Au2AgLiI8 (P-1), neutral Ag antisite on the Au site (AgAu) (site 1 of 2), 24 atoms/cell / PBE+D3(BJ) / calculated widest gap near the Fermi level 1.803 eV / calculated gap between filled and empty levels 0.059 eV
AlGa4As5 (Cm), neutral As monovacancy (VAs) (site 2 of 5), 30 atoms/cell / LDA (remark: doubtful) / net spin moment of the cell 0.250 μB / largest spin moment on one atom 0.044 μB
Ta2BP (R-3m), neutral Ta vacancy, 28-atom cell, from the pure elements / r2SCAN+D3(BJ) (remark: doubtful: it includes the strain energy of another functional's geometry) / defect formation energy 4.2 eV
InOCl (Pmmn), sheet, 2 layers / PBE+D3 / electron affinity 5.2 eV
Ni4PtFe5 (110) (P4/mmm), slab thickness = 7.2 Å / PBEsol / mean distance to the nearest neighbour 2.436 Å / distance between the film's outermost nuclei 5.780 Å / shortest distance between two atoms 2.386 Å
Ga3P3H2 (R3m), sheet, 1 layer / PBE+D3(BJ) (remark: doubtful) / ionization energy 3.6 eV
Zn5Se2Te3 (Cm), substitutional In on the Zn site (InZn) (site 1 of 5), 1 out of 15 / PBEsol (remark: doubtful: it includes the strain energy of another functional's geometry) / substitution energy 1.2 eV
Ga2AlN3 (Fmm2) / r2SCAN+rVV10 / calculated smallest direct gap 2.243 eV; vs lab value: Ga2AlN3 (alloy, P63mc): band gap 4.09 eV (film, photoluminescence peak)
chalcopyrite SnMgAs2, neutral As monovacancy (VAs), 32 atoms/cell / HSE06 (remark: doubtful) / net spin moment of the cell 1 μB
BiPdPt3Sb7 (R3) / MACE-MPA-0 (machine-learned potential) / transverse speed of sound in a polycrystal 1.974 km/s / elastic Debye temperature 227.8 K
FeRuZr2Se2 (R3m) / PBE / lowest optical phonon at the zone centre (negative if imaginary) 114.0 cm⁻¹
α-MoO3 (Pnma), 2D form, 2-layer / LDA / cleavage energy 0.4 J/m2